Simulation summary

Crystal & Symmetry & System & Method & Remark & Volume [Å³ per atom] & observed \\
\hline
tetragonal Gd$_2$PdGa$_{12}$ & #125 & - & PBE+U & - & 19.5 & - \\
trigonal TaWN$_2$ & #156 & -1.6% (0001) biaxial strain & GGA-PBEsol & - & 12.0 & - \\
trigonal Ru$_2$NiGe$_2$Si & #156 & - & GGA-PBEsol & - & 12.9 & - \\
monoclinic FeSbTe$_4$ & #10 & - & rev-vdW-DF2 & - & 26.6 & - \\
orthorhombic ordered W$_{0.5}$Mo$_{0.5}$N & #44 & uniaxial strain ε = -1% along [100] & GGA-PBE & - & 10.2 & - \\
monoclinic Cd$_2$Zn$_2$Se$_3$Te & #6 & - & GGA-PBEsol & - & 26.5 & - \\
Au & Fm-3m & - & optB88-vdW & - & 17.9 & volume = 16.96 Å³/atom (diffraction) \\
CsLiSO & P3m1 & - & PET-OMAD-S (machine-learned potential) & - & 24.4 & - \\
monoclinic ordered Cd$_{0.875}$Hg$_{0.125}$S & #8 & - & CHGNet 0.3.0+D3(BJ) (machine-learned potential) & - & 25.4 & - \\
tetragonal LaSi$_2$TaO$_8$ & #119 & at p = 5 GPa & SevenNet-0+D3(BJ) (machine-learned potential) & - & 11.6 & - \\
tetragonal ordered Sc$_{0.6}$In$_{0.4}$N & #139 & - & GGA-PBEsol & - & 11.7 & - \\
Pt₄NaKSe₃S₃ & Cm, No. 8 & - & PET-OMAD-S+D3(BJ) (machine-learned potential) & - & 20.9 & - \\
NiO & Fm-3m & - & LDA & doubtful & 8.3 & volume = 9.12 Å³/atom (diffraction) \\
IrZrSr₂O₆ & P4/mmm, No. 123 & - & GGA-PBE & - & 13.7 & - \\
NbN & Fm-3m & - & r²SCAN & - & 11.0 & volume = 10.50 Å³/atom (diffraction) \\
orthorhombic BaSrZrHfO$_6$ & #47 & at p = 5 GPa & LDA & - & 13.5 & - \\
alpha-quartz silicon dioxide & #154 & - & MACE-MPA-0+D3(BJ) (machine-learned potential) & - & 12.6 & volume = 13.03 Å³/atom (diffraction) \\
cubic Cs$_2$RbBiF$_6$ & #225 & +0.8% (001) biaxial strain & r²SCAN & - & 23.9 & unstrained Cs2RbBiF6 (Fm-3m): volume = 22.96 Å³/atom (diffraction) \\
rhombohedral scandium(III) oxide & #167 & - & rev-vdW-DF2 & - & 11.7 & Sc2O3 (Ia-3): volume = 11.80 Å³/atom (diffraction) \\
GeSb2Se4 & I-4m2 & - & GGA-PBE & - & 26.6 & - \\
monoclinic In$_3$PAsBi & #6 & -1.6% (001) biaxial strain & SevenNet-0 (machine-learned potential) & - & 31.2 & - \\
GaSb3SeTe5 & Imm2 & +1% uniaxial strain along [010] & GGA-PBEsol & - & 28.9 & - \\
orthorhombic gallium sesquisulfide & #44 & at p = 6 GPa & LDA & - & 18.3 & Ga2S3 (Cc) at ambient pressure: volume = 21.34 Å³/atom (294 K, diffraction) \\
orthorhombic Ti$_2$CN & #47 & ordered variant in P4/mmm & GFN1-xTB (tight binding) & - & 9.5 & - \\
calcite-type scandium borate & #167 & - & GGA-PBEsol & - & 9.9 & volume = 9.93 Å³/atom (diffraction) \\
WHf3O8 & Cmmm & - & GGA-PBE & - & 12.5 & - \\
rhombohedral PbSi$_4$CGe$_4$ & #160 & at p = 6 GPa & PBE+rVV10L & - & 19.1 & - \\
rhombohedral La$_4$Zr$_3$O$_{12}$ & #148 & -1% (0001) biaxial strain & GGA-PBEsol & - & 13.4 & - \\
hexagonal ordered W$_{0.125}$Mo$_{0.875}$N & #187 & uniaxial strain ε = +0.5% along [0001] & GGA-PBEsol & - & 9.9 & - \\
tetragonal MgAlSi & #129 & - & r²SCAN & - & 17.8 & - \\
monoclinic NiCu$_3$ & #12 & +2.25% (001) biaxial strain & EAM (force field) & - & 11.9 & - \\
AuInPCl & Pmn21 & - & PBE+D3(BJ) & - & 22.2 & - \\